First-principles data

compound	symmetry	case	functional	remark	maximum zone-center phonon frequency (no LO-TO splitting) [cm^-1]	experiment
rutile (TiO2)	-	(001)-plane biaxial strain: +1%, cell clamped out of plane	AM05	without LO-TO splitting	764	unstrained TiO2 (rutile, P42/mnm): highest zone-centre phonon 24.78 THz (B2g mode, Raman scattering)
Pb5CdTe6	C2/m	-	DFT (PBE)	without LO-TO splitting	112	-
PbSi4Ge5	Imm2	-	SevenNet-0 (machine-learned potential)	without LO-TO splitting	387	-
PbSe	P63/mmc	-	DFT (PBEsol)	without LO-TO splitting	125	-
ordered In0.5Ga0.5As0.5Sb0.5	Pmm2, no. 25	under biaxial strain of +3% in the (001) plane	DFT (PBEsol)	without LO-TO splitting	211	-
TiVSi	R3m, no. 160	-	PET-OMat-S (machine-learned potential)	without LO-TO splitting	478	-
LuTaS4	P-4m2, no. 115	-	SevenNet-0 (machine-learned potential)	without LO-TO splitting	374	-
ordered NbAs0.5P0.5	Imm2, no. 44	-	PET-OMAD-S (machine-learned potential)	without LO-TO splitting	361	-
ordered In0.25Ga0.75Se0.75S0.25	P3m1, no. 156	-	PBE+D3(BJ)	without LO-TO splitting	300	-
Sb2SSeTe	-	sheet	PBE+D3(BJ)	without LO-TO splitting	247	-
ordered Hf0.5Zr0.5S2	P4/nbm, no. 125	-	DFT (PBEsol)	without LO-TO splitting	385	-
ordered Si0.5Ge0.5	R-3m, no. 166	under biaxial strain of -1% in the (11-20) plane	DFT (PBEsol)	without LO-TO splitting	478	Si0.5Ge0.5 (diamond-type random alloy, Fd-3m): highest zone-centre phonon 490 cm⁻¹ (film, 300 K, Raman scattering)